First-principles data

Calculations on GeNbSiTi in Pmmn with DFT (PBE) yield a computed energy band gap of 0.00 eV.
Calculations on GeLu2O7Si in Cm with WC yield a computed energy band gap of 4.25 eV.
With SevenNet-l3i5 (machine-learned potential), we obtain for V_O (q = 0) (4-fold site) in HfO8TiZr2 in P-42m (24-atom cell, from the pure elements) an E_form of 5.77 eV.
With PBE+D3(BJ), we obtain for WMoSe4 in Pmma a cell length a of 12.74 angstrom, a unit cell dimension b of 3.277 angstrom and a cell length c of 5.677 angstrom.
Calculations on the (100) surface of Mn2GaSi in Pmn21 (3.8 Å film) with DFT (LDA) (remark: doubtful: it includes the strain energy of another functional's geometry) yield a surface energy γ of 1.89 J/m^2.
Calculations on As_Se (site 1 of 4) in a sheet of GeS2Se4Sn2 (8.33% As) with DFT (PBEsol) yield an out-of-plane distance between the outermost atoms of 3.393 angstrom, a mean dopant–neighbour distance over the 3 closest atoms of 2.435 angstrom and a change in the in-plane area per atom of 0.756 %.
In experiments on CrSb (P63/mmc), the ordered moment is 2.48 μB (for Cr, give or take 0.13, at 1.5 K, by neutron diffraction, on a single crystal). With DFT (LDA), we obtain for NiAs-type chromium antimonide a spin polarization ratio near the Fermi energy of 22.44 % and a largest local magnetic moment (spin contribution) of 2.270 μB.
Calculations on the (110) surface of CsCl-type RbI in Pm-3m (15.4 Å film) with SevenNet-0+D3(BJ) (machine-learned potential) yield a surface energy γ of 0.19 J/m^2.
Calculations on a sheet of TiSeS with DFT (PBE) yield an EA of 5.73 eV.
With PBE+D3(BJ), we obtain for a sheet of ZrSeTe in P3m1 (1 layer) a formation energy from the elements of -0.98 eV/atom.
Calculations on the (11-20) surface of CdGeP2 in R3m (6.0 Å film) with DFT (LDA) yield a density of states within about 0.2 eV of the Fermi energy of 0.361 states/eV per atom.
Experiment gives TiSi2 (Fddd) a volume of 14.14 Å³/atom (diffraction). With PET-MAD-S 1.6 (machine-learned potential), we obtain for C54-titanium disilicide a mean atomic volume of 13.9 A^3/atom.